When anatase (titanium dioxide) is calculated with DFT-HSE06, the calculated energy band gap is 3.62 eV. Experiment gives TiO2 (I41/amd) an optical gap of 3.2 eV (the edge, not the first allowed direct transition, at room temperature, by optical absorption).